Simulation summary

rhombohedral Ca3LaTa3O12 (R3m), lattice fixed to that of Sr3LaTa3O12 by AM05 => calculated band gap 3.07 eV
monoclinic ordered Ga2S1.5Se1.5 (P2/m) by LDA => calculated band gap 0.00 eV
trigonal PbGe5C6 (P3m1) by PBE0@PBE => calculated band gap 2.41 eV
trigonal Sc2GaN3 (P-3m1), lattice fixed to that of Sc2AlN3 by HSE03 => calculated band gap 1.47 eV
orthorhombic CuFe5Pt2 (Cmmm) by WC => calculated band gap 0.00 eV
tetragonal Y2Pd2Pb (P4/mbm), -0.5% strain applied along the [001] axis by r²SCAN => calculated band gap 0.00 eV
orthorhombic Sn3SiGe2 (Imm2) by r²SCAN => calculated band gap 0.00 eV
SnMgGe2N4 (Cm), +1.2% biaxial strain in the (001) plane by GGA-PBE => calculated band gap 0.91 eV
rhombohedral Zr5Al2C3 (R-3m) by SCAN => calculated band gap 0.00 eV
orthorhombic InAl5Sb6 (C222), +3.6% uniaxial deformation along [100], cell otherwise fixed by HSE06@PBE => calculated band gap 1.48 eV
1T-titanium disulfide (P-3m1) by r²SCAN+rVV10 => calculated band gap 0.15 eV [measured: band gap = 0.3 eV (CdI2 type, single crystal)]
Na2GaAlO4 (C2/m) by HSE06@PBE => calculated band gap 5.54 eV
hexagonal TiMoN2 (P-6m2), lattice fixed to that of HfMoN2 by GGA-PBE => calculated band gap 0.00 eV
HfZrTi2O8 (I-4) by PBEsol+U => calculated band gap 3.35 eV
rhombohedral ordered CdSe0.5Te0.5 (R3m), (0001) plane strained biaxially by -3% by HSEsol => calculated band gap 0.84 eV
tetragonal PbLaScO4 (I4mm), +3% strain applied along the [001] axis by BLYP => calculated band gap 2.03 eV
CoAgAs4 (P21/c) by SCAN => calculated band gap 0.00 eV
hexagonal SiPb (P63mc), lattice fixed to that of SiIn by r²SCAN => calculated band gap 0.00 eV
trigonal lithium metathioborate (LiBS2) (P3m1) by GW (G0W0 from PBE) (remark: doubtful: the k-points may have missed a band edge, or a crossing of bands) => calculated band gap 1.94 eV
rock-salt CsCl (Fm-3m) by HSE06@PBE => calculated band gap 6.29 eV [measured: CsCl (CsCl type, Pm-3m): band gap = 8.3 eV (mostly low-temperature values)]
trigonal CaSc2Si2O8 (P-3c1), (0001) plane strained biaxially by -1.6% by HSE06 => calculated band gap 6.35 eV
WSe2, sheet by vdW-DF2 => calculated band gap 1.27 eV
rhombohedral Hf2TiNbN4 (R3m), (0001) plane strained biaxially by +2% by GGA-PBE => calculated band gap 0.00 eV
rhombohedral Na2Li2OSe (R3m), under an applied pressure of 3 GPa by GLLB-SC => calculated band gap 4.31 eV
ZrMoN2 (Pnnm) by optB88-vdW => calculated band gap 0.00 eV
3C-aluminum nitride by GGA-PBE => calculated band gap 3.30 eV [measured: band gap = 5.34 eV (zincblende)]
hexagonal ordered Si0.5Sn0.5 (P-6m2) by GGA-PBE => calculated band gap 0.00 eV
tetradymite-type Sb2SeTe2 (R-3m), +1.5% uniaxial strain along [11-20] by PBEsol0 (remark: doubtful: the step to a band edge, which was taken from another method's bands, may not hold here) => calculated band gap 0.16 eV [measured: unstrained Sb2SeTe2 (R-3m): band gap = 0.34 eV (296 K, optical transmission)]
Na2TaNbO6 (R3), +2% biaxial strain in the (0001) plane, other dimensions held by rSCAN => calculated band gap 3.04 eV
cubic ordered Sn0.125Si0.875 (P-43m), ε_biax = +1% in the (001) plane, all other strains zero by AM05 (remark: doubtful: the gap is so narrow that the bands may be crossed or inverted) => calculated band gap 0.10 eV
cubic strontium titanate (Pm-3m), lattice fixed to that of BaTiO3 by GW (G0W0 from PBE) => calculated band gap 3.08 eV [measured: unstrained SrTiO3 (perovskite, Pm-3m): band gap = 3.25 eV (ellipsometry)]
monoclinic In3Li5O4 (C2/m) by vdW-DF-cx => calculated band gap 0.00 eV